First-principles data

With DFT (LDA), we obtain for Ca4PSbO (space group I4mm) a hole effective mass (harmonic mean over directions) of 0.305 m_0, a G_VRH of 41.48 GPa, an E_Hill of 101.4 GPa, a C11 of 134.2 GPa and a C12 of 31.97 GPa.

Calculations on hafnium titanium zirconium nitride (HfTiZr3N5) (space group Imm2) with PET-OMat-S (machine-learned potential) yield a B0 of 242 GPa.

With DFT (r2SCAN), we obtain for the La-Sc compound LaSc7 (space group P-6m2) a volumetric mass density of 3.583 g/cm^3, a mean nearest-neighbor separation of 3.283 Å, a length of lattice vector a of 6.769 Å, a lattice parameter c of 5.297 Å, an average nearest-neighbor distance around Sc (CN = 12) of 3.336 Å and an average nearest-neighbor distance around La (CN = 12) of 3.350 Å.

Calculations on Ta6C5Si (space group C2/m) with PET-OMAD-S (machine-learned potential) yield a V/N of 12 Å³ per atom.

With DFT (PBEsol), we obtain for magnesium mercury zinc oxide (Mg2HgZn3O6) (space group C2) a volumetric mass density of 5.925 g/cm^3, a mean nearest-neighbor separation of 1.991 Å, a length of lattice vector a of 10.38 Å, a b-axis lattice constant of 4.677 Å, a lattice parameter c of 6.581 Å and a conventional unit-cell parameter β of 108.2 °.

With DFT (r2SCAN), we obtain for the In3NAs2 (100) surface (space group I-4m2) (thickness t = 4.1 Å) a mean nearest-neighbor separation of 2.344 Å, a film thickness (nucleus to nucleus) of 3.928 Å and a shortest nearest-neighbor distance of 2.065 Å.

Calculations on a (001)-cut slab of potassium fluoride (KF) (film thickness ~14 Å) with DFT (LDA) yield an ionisation energy of 6.4 eV.

With DFT (PBE), we obtain for a (001) slab of zirconium titanium carbide (Zr2TiC3) (space group Immm) (thickness t = 4.9 Å) a γ_surf of 3.2 J/m^2.

With DFT (PBE), we obtain for the (11-20) surface of Au6Cu (space group R-3m) (7.3 Å film) (remark: doubtful) a density of electronic states g(E) within roughly 0.2 eV on either side of the Fermi level of 0.326 states/eV per atom.

Calculations on a (010) slab of scandium copper indium oxide (ScCu2InO4) (space group C2/m) (thickness t = 6.5 Å) with HSEsol yield a calculated E_gap of 2.1 eV.

Calculations on Nb6B3C (space group Amm2) with DFT (r2SCAN) yield a volumetric mass density of 8.024 g/cm^3, a mean nearest-neighbor separation of 2.197 Å, a length of lattice vector a of 3.291 Å, a b-axis lattice constant of 8.695 Å, a lattice parameter c of 8.706 Å and an avg. NN distance (B) of 1.819 Å.

With DFT (PBE), we obtain for an In dopant on a Ga site (In_{Ga}) in gallium aluminum arsenide (GaAl3As4) (space group Pm) (substituted fraction x = 1/4) a length of lattice vector a of 6.685 Å, a b-axis lattice constant of 4.065 Å, a lattice parameter c of 7.037 Å, an avg. dopant–NN distance (4 neighbors) of 2.640 Å and a volume change per atom of 1.323 %.

With DFT (PBEsol), we obtain for a (110) slab of tantalum niobium carbide (TaNbC2) (space group P4/mmm) (thickness t = 4.4 Å) a density of electronic states g(E) within roughly 0.2 eV on either side of the Fermi level of 0.393 states/eV per atom.

Calculations on a sheet of BiSbSeTe2 (space group R3m) (2 layers) with HSE06@PBE yield a calculated E_gap of 0.7 eV.

With DFT (LDA), we obtain for a neutral vacant Cu site (Va_{Cu}) in Li-Y-Cu compound LiYCu4 (space group F-43m) (vs. pure elements, 24 atoms/cell) (remark: doubtful: it includes the strain energy of another functional's geometry) a defect formation energy of 1.5 eV.

Calculations on an In dopant on a Ti site (In_{Ti}) (site 1 of 2) in barium strontium titanium oxide (BaSrTi2O6) (space group P4mm) (substituted fraction x = 1/8) with DFT (PBEsol) yield a length of lattice vector a of 3.988 Å, a lattice parameter c of 7.946 Å, an avg. dopant–NN distance (6 neighbors) of 2.117 Å and a volume change per atom of 2.706 %.

With DFT (PBEsol), we obtain for a neutral interstitial F atom (F_{i}) in 2H-AlP (supercell size: 36 atoms) a calculated largest Eg near the Fermi energy of 1.814 eV and a calculated energy of the lowest unoccupied state relative to the highest occupied state of 0.000 eV. Measurements on undoped AlP (F-43m) find a band gap of 2.52 eV.

With DFT (PBEsol), we obtain for a neutral vacant Cu site (Va_{Cu}) in strontium lutetium copper sulfide (SrLuCuS3) (space group Cmcm) (vs. pure elements, 36 atoms/cell) a defect formation energy of 1.2 eV.

With PBE+D3(BJ), we obtain for Nb substituting for Sn (next to 6 Se) in Sn2SSe3 (space group P-3m1) (8.33% Nb) (remark: doubtful) a total magnetic moment per cell of 0.247 Bohr magnetons and a maximum local spin moment of 0.075 Bohr magnetons.

Calculations on a Fe dopant on a Mn site (Fe_{Mn}) (site 1 of 2) in cesium manganese sulfide (Cs2Mn3S4) (space group Ibam) (16.7% Fe doping) with DFT (LDA) (remark: not the ground state; doubtful: the moment doesn't fit the electron count, so bands are partly filled on this k-mesh) yield a calculated energy of the lowest unoccupied state relative to the highest occupied state of 0.000 eV.

Calculations on a neutral vacant Si site (Va_{Si}) (site 3 of 5) in SnSi5C4Ge2 (space group P3m1) (vs. pure elements, 36 atoms/cell) with DFT (PBE) yield a defect formation energy of -1.8 eV.

Calculations on a C dopant on a P site (C_{P}) (next to 3 Ba and 6 Li) in lithium barium phosphide (LiBaP) (space group P31m) (substituted fraction x = 1/9) with r2SCAN+rVV10 yield a total magnetic moment per cell of 1 Bohr magnetons and a maximum local spin moment of 0.468 Bohr magnetons.

With PET-OMAD-S (machine-learned potential), we obtain for barium tin germanide (Ba2Sn5Ge) (space group Amm2) a G_VRH of 17.12 GPa, an E_Hill of 43.68 GPa, a highest Γ-point phonon frequency of the simulation cell of 150.5 cm-1, a mixing energy relative to BaSn3 and BaGe3 in the P63/mmc structure of 17.59 meV per atom, a Poisson's ratio (Voigt–Reuss–Hill average) of 0.276 and a longitudinal sound velocity vl (polycrystalline) of 2.902 km/s.

With DFT (r2SCAN), we obtain for Cd4TeS3 (space group Pm-3m) (remark: doubtful: the cell and its end members may not have kept one structure) a mixing energy relative to CdTe and CdS in the Fm-3m structure of 83.41 meV per atom.

Calculations on an As dopant on a Si site (As_{Si}) (site 9 of 9) in CSi3 (space group Pm) (substituted fraction x = 1/18) with DFT (r2SCAN) yield a density of electronic states g(E) within roughly 0.4 eV on either side of the Fermi level of 0.143 states/eV per atom.

With MACE-MPA-0 (machine-learned potential), we obtain for barium zirconium titanium oxide (Ba2ZrTiO6) (space group Fm-3m) a V/N of 14 Å³ per atom.

Calculations on the (11-20) surface of FeCoSi4 (space group R-3m) (7.6 Å film) with DFT (PBE) (remark: doubtful) yield a vacuum work function of 4.8 eV.

With DFT (PBE), we obtain for a (010) slab of gallium aluminum antimonide (GaAl2Sb3) (space group Imm2) (thickness t = 6.6 Å) an ionisation energy of 4.7 eV.

With HSE06@PBE, we obtain for the (001) surface of rock-salt LiCl (space group Fm-3m) (10.2 Å film) a calculated minimum direct band gap of 7.153 eV. Measurements on bulk LiCl (Fm-3m) find a band gap of 9.4 eV.

Calculations on the face-centered cubic Ir (001) surface (thickness t = 5.8 Å) with AM05 yield a density of electronic states g(E) within roughly 0.2 eV on either side of the Fermi level of 1.236 states/eV per atom.

Calculations on an In dopant on a Hg site (In_{Hg}) in magnesium cadmium mercury sulfide (MgCdHgS3) (space group P3m1) (substituted fraction x = 1/4) with PET-MAD-S 1.6 (machine-learned potential) yield a substitution energy of -0.9 eV.

Calculations on the (11-20) surface of α-GeTe (space group R3m) (6.2 Å film) with HSE06@PBE yield an electron affinity χ of 4.1 eV. Experimentally, GeTe (R3m) has an electron affinity of 4.2 eV (2e+20 carriers per cm³, from Al-Al2O3-GeTe junction, tunnelling).